[hybrid DFT (HSE06)] Cs4MnFe3O8 (P21212): theoretical density = 5.00 g/cm³, formation energy with respect to competing phases = 43 meV per atom
[DFT (r2SCAN)] V₈Fe₁₃Mg₃O₃₂ (C2/m): theoretical density = 4.88 g/cm³, formation energy with respect to competing phases = -8 meV per atom, cohesive energy = 5.62 eV/atom
[DFT (r2SCAN)] Mo₃N₄ (P321): volume per atom = 10.6 Å³ per atom
[LDA, by the generalised Bloch theorem] TiNiSi-type NiMnGe: spin-spiral energy gain over the lowest collinear state from the generalized Bloch theorem = 0.0 meV per magnetic atom
[r²SCAN+rVV10] Si₂CO₆ (Cmcm): magnetic moment = 0.00 μB/atom
[DFT (r2SCAN)] Sc₂PdSrO₆ (P2₁/c): theoretical density = 4.78 g/cm³, cohesive energy = 5.81 eV/atom
[r²SCANh] FeMnNiZnSm₂Ba₂O₁₀ (P-4m2): E_form = -2.65 eV/atom
[r²SCAN+rVV10] InCu₅Te₄ (Cm): theoretical density = 6.70 g/cm³, formation energy with respect to competing phases = 41 meV per atom, cohesive energy = 3.46 eV/atom, D(EF) = 0.10 per eV per atom
[DFT (r2SCAN)] Ga8Si (P2/c): theoretical density = 5.57 g/cm³, formation energy with respect to competing phases = 19 meV per atom, cohesive energy = 3.02 eV/atom, D(EF) = 0.14 per eV per atom
[optB86b-vdW] Pb₂Ra₅Te₄ (R-3m): theoretical density = 6.98 g/cm³, formation energy with respect to competing phases = 6 meV per atom, D(EF) = 0.06 per eV per atom
[DFT (r2SCAN)] Al₄Cr₄V₃Nb (P4mm): maximum local moment m_max = 2.15 μB, volume magnetization μ0M = 0.00 T, modulus of the electron spin polarization P(EF) = 0.00 %
[r²SCAN+rVV10] Ga₅Cu₃P₂Se₆ (I-43m): E_form = -0.54 eV/atom
[DFT (PBEsol)] CoCaN (P4₂/mmc): volume per atom = 14.3 Å³ per atom
[r²SCAN+rVV10] SnBiLaS₅ (Pmc2₁): theoretical density = 5.86 g/cm³, formation energy with respect to competing phases = 50 meV per atom, cohesive energy = 4.31 eV/atom
[r²SCAN+rVV10] ZnSr₂SiS₅ (Pbca): theoretical density = 3.48 g/cm³, formation energy with respect to competing phases = 29 meV per atom, cohesive energy = 4.48 eV/atom
[hybrid DFT (HSE06)] Cs₃As₇ (F-43m): calculated Eg^dir = 1.80 eV, calculated Eg (with SOC) = 1.78 eV, theoretical density = 1.52 g/cm³, formation energy with respect to competing phases = 153 meV per atom
[DFT (r2SCAN)] Sr2WO4S (P-1): calculated Eg^dir = 1.50 eV
[DFT (r2SCAN)] Ba2AgC (P-1): theoretical density = 4.91 g/cm³, formation energy with respect to competing phases = 21 meV per atom, cohesive energy = 3.81 eV/atom, D(EF) = 0.63 per eV per atom
[r²SCANh] mullite-type Ga₄Bi₂O₉: E_form = -1.85 eV/atom
[r²SCAN+rVV10] ordered Sn₀.₅Si₀.₅O₂ (Pbcn): magnetic moment = 0.00 μB/atom
[DFT (PBEsol)] Nb₄TiTe₂Se₆ (P6₃/mmc): K0 = 81 GPa
[DFT (r2SCAN)] ilmenite BiNaO₃ (R-3): volume per atom = 14.3 Å³ per atom; vs observed: volume 14.30 Å³/atom (diffraction)
[DFT (r2SCAN)] Be₂W₂C₃ (P6₃/mmc): G = 242.6 GPa, Young modulus = 579 GPa
[DFT (r2SCAN)] Ba₃B₂ (I4/mmm): volume per atom = 41.2 Å³ per atom
[DFT (r2SCAN)] Ca3CuO4 (Pmmm): E_form = -2.60 eV/atom
[DFT (r2SCAN)] AuCuAgNaS₂ (P2/c): E_form = -0.48 eV/atom
[r²SCAN+rVV10] Sn₄As₂Se (I4/mmm): E_form = 0.04 eV/atom
[DFT (r2SCAN)] Ni₂TeO₆ (P312): calculated Eg^dir = 0.96 eV
[DFT (PBEsol)] Be₁₈Co₂TiScSi₄ (I4/mcm): E_form = -0.23 eV/atom
[DFT (r2SCAN)] Nb₃TiTe₆ (P6₃22): theoretical density = 7.08 g/cm³, formation energy with respect to competing phases = 10 meV per atom, cohesive energy = 4.39 eV/atom, D(EF) = 0.46 per eV per atom
[r²SCAN+rVV10] Sn₂Bi₂O₅ (R-3m): E_form = -1.24 eV/atom
[DFT (r2SCAN)] ZnNi₃Fe₂ (Cmmm): maximum local moment m_max = 3.10 μB, volume magnetization μ0M = 1.35 T, modulus of the electron spin polarization P(EF) = 43 %, lowest energy among non-FM spin configurations, referenced to FM = 15 meV per magnetic atom